Computed values

| crystal | space group | case | method | remark | result | measured |
|---|---|---|---|---|---|---|
| CuMo3 | Immm | - | EAM (force field) | doubtful: it relaxed to a cell whose proportions differ from the given one's by over 8% | B_0 184 GPa | - |
| AgCsS | P63/mmc | - | vdW-DF3-opt2 | - | hole effective mass (harmonic mean over directions) 0.188 m_0 | - |
| GeSi4Sn | I-4m2 | - | PBEsol | - | Voigt–Reuss–Hill shear modulus 50.30 GPa; VRH Young's modulus 124.1 GPa; C11 152.6 GPa; C12 27.72 GPa; C13 52.40 GPa | - |
| CrMoTa4Ti4 | P-1 | ε_biax = -1.2% in the (001) plane | r²SCAN | - | electronic density of states near the Fermi level (within about 0.2 eV) 1.172 states/eV per atom; elastic strain energy 4.212 meV per atom; average in-plane stress (tensile positive) -3.353 GPa | - |
| CuInO3Sr2Te | P4/nmm | - | PBEsol | without LO-TO splitting | highest Γ-point phonon frequency 605 cm⁻¹ | - |
| RbRuF6 | R-3m | - | PBEsol | - | net magnetic moment μ 0.38 Bohr magnetons per atom | - |
| Ge2SiN4 | Fd-3m | +1% biaxial strain in the (111) plane | PET-OMat-S (machine-learned potential) | - | average κ_L at 300 K 33.71 W/mK; lattice contribution to the thermal conductivity normal to the c axis at 300 K 33.30 W/mK; lattice thermal conductivity parallel to c (300 K) 34.54 W/mK; Tr(κ_L)/3 at 300 K with zero isotopic mass variance 35.68 W/mK | - |
| vanadium ditelluride | P-3m1 | [1-100], [0001] shear strain component = +2.4% | r2SCAN+SOC | - | magnitude of the largest atomic orbital magnetic moment 0.022 Bohr magnetons | - |
| KSSe2Sn | P-1 | - | HSE06 | doubtful: it relaxed to a cell whose proportions differ from the given one's by over 8% | cell volume per atom 32.1 Å3/atom | - |
| CCoV2 | R3m | - | r²SCAN | - | net magnetic moment μ 0.25 Bohr magnetons per atom | - |
| ordered PbS0.25Se0.25Te0.5 | R3m | at 3 gigapascals | sX-LDA | - | calculated lowest direct bandgap 0.590 eV | - |
| Mo3Ni | Pm-3n | - | LDA | - | electronic density of states near the Fermi level (within about 0.2 eV) 0.999 states/eV per atom | - |
| Al3Co2Nb3 | P-62m | - | r²SCAN | - | net magnetic moment μ 0.28 Bohr magnetons per atom | - |
| TaV3Rh4 | I4/mmm | - | r²SCAN | - | crystal density 11.05 g cm⁻³; average nearest-neighbor distance ⟨d_NN⟩ 2.682 angstrom; lattice parameter a 5.513 angstrom; c-axis length 7.372 angstrom; mean V–neighbor distance (12 nearest neighbors) 2.707 angstrom; mean Ta–neighbor distance (12 nearest neighbors) 2.707 angstrom | - |
| NbO3Sr | Imma | - | r²SCAN | - | cell volume per atom 13.1 Å3/atom | NbO3Sr (Pnma): volume 13.07 Å³/atom (diffraction) |
| Be2CaN2 | I4/mcm | - | r²SCAN | without LO-TO splitting | highest Γ-point phonon frequency 1099 cm⁻¹ | - |
| GeLaSeY | R3m | - | WC | - | electronic density of states near the Fermi level (within about 0.2 eV) 0.271 states/eV per atom; average electron speed at the Fermi level 3.608 10⁵ m/s | - |
| HfLu2MgO6 | R-3 | - | PBEsol | - | B_0 116 GPa | - |
| SnTi2Te6 | C2/m | - | HSE06 | - | calculated E_g 0.00 eV | - |
| FrO2Sc | P63/mmc | - | HSE06 | - | C13 30.09 GPa; C33 190.2 GPa; C44 25.41 GPa; Voigt-Reuss-Hill Poisson ratio ν_VRH 0.284; speed of sound (longitudinal, polycrystalline) 4.742 km s⁻¹; shear sound speed (polycrystalline) 2.605 km s⁻¹ | - |
| CaGa2Se2Te2 | Cccm | - | PBEsol+D3 | - | calculated E_g 0.96 eV | - |
| SrCu2O2 | I41/amd | - | HSE06 | - | cell volume per atom 14.8 Å3/atom | - |
| scandium niobate | C2/m | - | MS-PBEl | doubtful: it includes the strain energy of another functional's geometry | formation enthalpy -3.08 eV per atom | - |
| cubic Laves phase Ir2La | - | - | AM05+U | - | electronic density of states near the Fermi level (within about 0.2 eV) 0.581 states/eV per atom | - |